Compound & Symmetry & System & Theory & Remark & Result & experimental value \\
\hline
rhombohedral ordered PbS0.2Se0.4Te0.4 & R3m & (11-20) slab, 4.4 Å thick film & DFT-PBEsol & - & surface energy γ 0.26 J/m² & - \\
Cu2InAlO4 & C2/m & - & MACE-MPA-0+D3(BJ) (machine-learned potential) & - & G_VRH 50.60 GPa; VRH Young's modulus 136.2 GPa; ν_VRH 0.346; polycrystalline P-wave velocity 6.115 km s⁻¹; polycrystalline shear wave velocity 2.967 km s⁻¹; elastic-constant Debye temperature TD 433.3 K & - \\
rhombohedral HfVH4 & R-3m & neutral Hf antisite on the vanadium site, 24-atom cell, chemical potentials of the pure elements & DFT-PBE & - & E_form -0.89 eV & - \\
MgZnO2 & R3m & - & DFT (LDA) & - & calculated maximum gap around the Fermi energy 1.568 eV; calculated ε(lowest unoccupied) − ε(highest occupied) 1.568 eV & Mg0.5Zn0.5O (alloy): band gap 4.5 eV (film, metastable solid solution) \\
TbAl4 & Imma & - & DFT-PBEsol & - & lattice parameter a 4.394 angstrom; unit cell dimension b 6.159 angstrom; lattice parameter c 13.62 angstrom & - \\
rutile TiO2 & P42/mnm & (001) surface, 7.4 Å film & DFT-PBE & - & IP 5.67 eV & ionisation energy 7.36 eV (single crystal, (001) face, photoelectron spectroscopy) \\
monoclinic ordered Mg0.75Zn0.25GeO3 & C2 & - & rigid-ion Morse (force field) & - & elastic-constant Debye temperature TD 450.1 K & - \\
trigonal TiCuAl3 & P3m1 & Cu-site Rh, 1 in every 6 substituted & DFT-PBEsol & - & ΔE_sub -1.69 eV & - \\
cubic ordered MgTe0.75S0.25 & Pm-3m & - & DFT-PBEsol & - & atomic volume 23.9 Å³/atom & - \\
rock-salt TiN & Fm-3m & (001) surface, 10.5 Å film & DFT-PBE & doubtful: it includes the strain energy of another functional's geometry & surface energy γ 1.16 J/m² & - \\
wurtzite CdSe & P63mc & (10-10) surface, 15.2 Å film & HSE06@PBE & - & CBM depth below vacuum 4.55 eV & CdSe (wurtzite, P63mc): electron affinity 4.95 eV (300 K) \\
monoclinic ordered In0.25Ga0.25Al0.5Sb0.5As0.5 & Pm & - & DFT-PBEsol & - & crystal density 4.831 g/cm^3; mean nearest-neighbour (NN) spacing 2.551 angstrom; lattice parameter a 7.341 angstrom; unit cell dimension b 4.266 angstrom; lattice parameter c 7.356 angstrom; angle between the a and c axes of the conventional cell 109.5 ° & - \\
HfSeS & P-3m1 & Br substituting for Se (site 1 of 2), 1 in 16 & r²SCAN+D3(BJ) & - & ΔE_sub -0.07 eV & - \\
orthorhombic ordered WGe0.75Si1.25 & Amm2 & neutral W-site vacancy (next to 6 Ge and 4 Si), 24-atom cell, chemical potentials of the pure elements & r²SCAN+rVV10 & doubtful: it includes the strain energy of another functional's geometry & E_form 2.81 eV & - \\
tetragonal ZrCuSiAs & P4/nmm & (100) slab, 7.3 Å thick film & optB88-vdW & doubtful: it includes the strain energy of another functional's geometry & surface energy γ 1.81 J/m² & - \\
Cs4Au7Sn2 & R-3m & Ag substituting for Au (6-fold site), 1 in 14 & DFT-PBE & - & density of electronic states g(E) within roughly 0.4 eV on either side of the Fermi level 0.243 states/eV per atom & - \\